First-principles data

VPtSSe3 (P3m1), -4.5% biaxial strain in the (0001) plane; GGA-PBE; magnetic moment per atom 0.18 μ_B/atom
monoclinic sodium cobalt oxide (Na₂CoO₂) (C2/c, No. 15); r²SCAN; largest on-site spin moment 2.550 μ_B
tetragonal Sb (P4/mmm, No. 123); PBEsol+D3(BJ); DOS within ~0.4 eV of EF 0.514 states/eV per atom
hexagonal Si (P6₃/mmc, No. 194); PW91; DOS within ~0.2 eV of EF 0.430 states/eV per atom
cubic TiPbO₃; PBE+U; total energy with respect to the R3m structure 4.60 meV atom⁻¹
LiInPI (R3m); GLLB-SC; conduction-band effective mass 0.42 m0
CuSbC2O6 (R-3), at 3 GPa; GGA-PBEsol (remark: doubtful); conduction-band effective mass 1.63 m0
hexagonal Al₂SbI (P-6m2, No. 187); PET-OMAD-S (machine-learned potential) (remark: doubtful: it includes the strain energy of another functional's geometry); ΔEf 0.19 eV per atom
orthorhombic gallium aluminum antimonide (Ga₆AlSb₇) (Imm2, No. 44), biaxial ε∥ = +1%, (001) plane; GGA-PBEsol; strain energy per atom 1.371 meV atom⁻¹; avg. in-plane stress (+ = tension) 0.807 GPa
B2 LuAu (Pm-3m), +2% biaxial strain in the (001) plane; WC; volume per atom 21.4 Å3/atom; vs measured: unstrained LuAu (Pm-3m): volume = 21.35 Å³/atom (diffraction)
monoclinic NiCdSi₂O₆ (C2/c, No. 15); PET-OMat-S (machine-learned potential) (remark: without LO-TO splitting); highest optical phonon frequency at Γ 979 cm^-1
hexagonal Ba₂CsPI₂ (P-6m2, No. 187); DFT-LDA; ρ_calc 4.732 g/cm³; mean nearest-neighbor separation 3.387 angstrom; unit-cell parameter a 4.572 angstrom; cell length c 13.42 angstrom; mean bond length between the I site and its 6 nearest neighbours 3.633 angstrom
KLaHf2Se6 (P4/mmm); GGA-PBEsol; unit-cell parameter a 5.137 angstrom; cell length c 10.24 angstrom; ρ_calc 6.200 g/cm³; mean nearest-neighbor separation 2.762 angstrom
orthorhombic ReNbS₂Te₂ (Pmn2₁, No. 31); DFT-LDA; volume per atom 20.8 Å3/atom
Pb2ZrTiO6 (Pmm2); HSEsol (remark: doubtful: the result may have an error that comes from the set-up or the analysis); calculated band gap 3.34 eV
ZrAsBr, 2D form, +2% in-plane biaxial strain; HSE (remark: doubtful); CBM depth below vacuum 4.25 eV
InGa3As4 (Cm), -0.8% biaxial strain in the (100) plane; rSCAN; volume per atom 23.9 Å3/atom
CdIn2Se4 (Aem2); GGA-PBE (remark: doubtful: it includes the strain energy of another functional's geometry); ΔEf -0.55 eV per atom
rock-salt AgCl (Fm-3m); r2SCAN+D3(BJ); volume per atom 20.8 Å3/atom; vs measured: volume = 21.33 Å³/atom (diffraction)
CsRbH2 (R-3m); GGA-PBE; ΔEf -0.16 eV per atom
cubic palladium telluride (PdTe₂) (Pa-3, No. 205); DFT-LDA (remark: without LO-TO splitting); highest optical phonon frequency at Γ 178 cm^-1
tetragonal scheelite NaO₄I; DFT-LDA; volume per atom 12.7 Å3/atom; vs measured: volume = 14.18 Å³/atom (diffraction)
monoclinic NaO₃Cl (P2₁/m, No. 11); GGA-PBEsol; volume per atom 13.9 Å3/atom; vs measured: NaO3Cl (P21/c): volume = 14.67 Å³/atom (diffraction)
orthorhombic scandium indium nitride (Sc₂InN₃) (Immm, No. 71); GGA-PBEsol (remark: doubtful: it includes the strain energy of another functional's geometry); ΔEf -1.31 eV per atom
tetragonal titanium vanadium oxide (TiVO₄) (I-4m2, No. 119), initial space group I-4m2; CHGNet 0.3.0 (machine-learned potential); volume per atom 11.6 Å3/atom
PbCdS2 (R-3m); PET-MAD-S 1.6 (machine-learned potential); volume per atom 23.3 Å3/atom
hexagonal intermetallic TiCu (P-6m2, No. 187); GGA-PBEsol; volume per atom 13.8 Å3/atom; vs measured: TiCu (P4/mmm): volume = 14.08 Å³/atom (diffraction)
rhombohedral indium gallium zinc oxide (InGaZnO₄) (R3m, No. 160), biaxial ε∥ = -0.8%, (0001) plane; GGA-PBE; volume per atom 12.0 Å3/atom
HfZr2TiN4 (Imm2), +0.75% biaxial strain in the (001) plane; GGA-PBE; longest center-to-vertex distance in the Ti coordination polyhedron 2.233 angstrom; relative change in the (001) interplanar spacing -0.400 %
SrPbPI (Pmm2); PBE+D3 (remark: without LO-TO splitting); highest optical phonon frequency at Γ 271 cm^-1
monoclinic ordered Ge₀.₅Si₀.₅O₂ (C2, No. 5), biaxial ε∥ = +0.8%, (001) plane; MACE-MPA-0 (machine-learned potential); strain energy per atom 0.435 meV atom⁻¹; avg. in-plane stress (+ = tension) 0.523 GPa
hexagonal MoSSe (P-6m2, No. 187), biaxial ε∥ = -1%, (0001) plane; GGA-PBE; calculated minimum direct band gap 0.986 eV